Simulation summary

tetragonal CdSn$_{4}$Te$_{5}$ [I4/mmm] | PBEsol (remark: without LO-TO splitting) | highest optical phonon frequency at Γ 122 cm^-1
cubic Mo$_{2}$TaTi [Fm$\bar{3}$m] | PBEsol | elastic stiffness constant C$_{44}$ 37.92 GPa | Voigt-Reuss-Hill Poisson ratio ν$_{VRH}$ 0.395 | polycrystalline longitudinal sound velocity 5.035 km/s | polycrystalline shear wave velocity 2.100 km/s | θ$_{D}$ from the mean sound velocity 281.9 K
monoclinic MgPb$_{5}$SSe$_{5}$ [P2/m], +4.5% biaxial strain in the (001) plane | PBEsol | volume 27.7 Å³ per atom
orthorhombic MoNiSi [Imma] | PET-OMat-S (machine-learned potential) | volume 12.4 Å³ per atom
orthorhombic BaBr$_{2}$O$_{4}$ [Ccce] | BLYP+D3(BJ) | electron effective mass 0.71 m_0
Ti3Mn3IrRh2Sn3 [Imm2] | LDA (remark: doubtful: it includes the strain energy of another functional's geometry) | mixing energy relative to TiMnRhSn and TiMnIrSn in the F$\bar{4}$3m structure -0.806 meV per atom
cubic Lu$_{3}$MgN [Pm$\bar{3}$m] | r²SCAN | formation energy from the elements -0.83 eV per atom
Sc2ZrN3 [Immm] | rMS-RPBEl | volume 11.8 Å³ per atom
MgNi3S4 [P-43m], +1.5% shear strain between [001] and [110] | PET-OMat-S (machine-learned potential) | total energy per atom referenced to zero strain 0.149 meV per atom | stress in shear 0.190 GPa
orthorhombic InMgScSi [Pmmm] | HSE06 (remark: without LO-TO splitting) | highest optical phonon frequency at Γ 293 cm^-1
tetragonal CaNZn [P4$_{2}$/mmc] | HSE06 | average DOS within approximately ±0.2 eV of the Fermi level 0.351 states/eV per atom
Ti3C2N [P-3m1], +1.6% uniaxial strain along [1-100] | PBEsol | softest optical mode frequency at q = 0 (negative if unstable) 186.3 cm^-1
monoclinic magnesium silicon arsenide [Cm] | B3PW91 | calculated electronic band gap 1.13 eV; vs experiment: MgSiAs2 (I-42d): band gap = 1.83 eV
tetragonal AgGa$_{2}$SbSe$_{2}$ [I$\bar{4}$m2] | PET-MAD-S 1.6 (machine-learned potential) | incompressibility 50 GPa
rhombohedral AuBa$_{2}$Cu$_{2}$ [R$\bar{3}$m], on the lattice of Ba2RhCu2 | PBEsol | calculated electronic band gap 0.00 eV
ScIr2Ga [Fm-3m], -1% biaxial strain in the (110) plane | SCAN+rVV10 | average DOS within approximately ±0.2 eV of the Fermi level 0.075 states/eV per atom | total energy per atom referenced to zero strain 3.883 meV per atom | mean in-plane stress σ$_{∥}$ (positive = tensile) -4.657 GPa